crystal  symmetry  system  functional  remark  volume [Å³/atom]  experiment
indium monotelluride  No. 12  -1.5% isotropic strain within the (001) plane  PBE+D3  doubtful: it relaxed to a cell whose proportions differ from the given one's by over 8%  33.3  unstrained InTe (Fm-3m): volume 29.22 Å³/atom (diffraction)
Ni  Fm-3m  -  DFT-PBE  -  10.9  volume 10.94 Å³/atom (293 K, diffraction)
BiGaN2  No. 156  -  SevenNet-0 (machine-learned potential)  -  15.8  -
Co6Ge6Zr  No. 191  -  DFT (LDA)  -  12.6  volume 13.32 Å³/atom (diffraction)
ZrTiSi2  P21/m  -0.8% biaxial strain in the (001) plane  MACE-MPA-0 (machine-learned potential)  -  16.2  -
antifluorite potassium sulphide  -  -  PET-MAD-S 1.6+D3(BJ) (machine-learned potential)  -  32.7  volume 33.65 Å³/atom (diffraction)
Al2C2Ti3V  No. 156  +1% isotropic strain within the (0001) plane  MACE-MPA-0 (machine-learned potential)  -  13.5  -
Al2LaLuO6  No. 51  -  SevenNet-0 (machine-learned potential)  -  10.6  -
Mg4SeTe3  No. 8  -  DFT-PBE  -  32.4  -
SnGeSeTe  Pmm2  +1.5% biaxial strain in the (001) plane  DFT (LDA)  -  27.4  -
Co3Rh3Ru2  No. 156  +1% isotropic strain within the (0001) plane  PET-OMat-S (machine-learned potential)  -  13.2  -
Co2NCl  P-4m2  -  DFT-PBE  -  12.9  -
O4SrVZn  No. 107  -  PET-OMat-S (machine-learned potential)  -  13.0  -
Ga2In2P3Sb  No. 38  uniaxial [100] strain of -0.8%  DFT-r2SCAN  -  24.9  -
1T-tin diselenide  -  -1% isotropic strain within the (0001) plane  PBE+D3(BJ)  -  25.4  unstrained SnSe2 (P-3m1): volume 25.64 Å³/atom (diffraction)
TiNbMo2  Imm2  -  RPBE  -  16.8  -
Mg3Zn4O7  R3m  R3m order with 43% unlike pairs  DFT-PBE  -  12.3  -
indium monoselenide  No. 216  -  PBE+D3(BJ)  -  34.4  -
monoclinic ZrO2  P21/c  -1.6% biaxial strain in the (010) plane  rigid-ion Morse (force field)  -  11.6  unstrained ZrO2 (P21/c): volume 11.72 Å³/atom (diffraction)
Ca2F8PbSn  No. 99  -  optB88-vdW  -  16.0  -
Mg6S5Se  No. 156  -  SevenNet-0 (machine-learned potential)  -  23.7  -
SnZnS2  P-6m2  at 1.5 GPa  rev-vdW-DF2  -  25.6  -
CuAu-ordered AlGaN2  -  -  DFT-r2SCAN  -  10.9  -
HfSe4Zr  No. 119  -  RPBE  -  28.6  -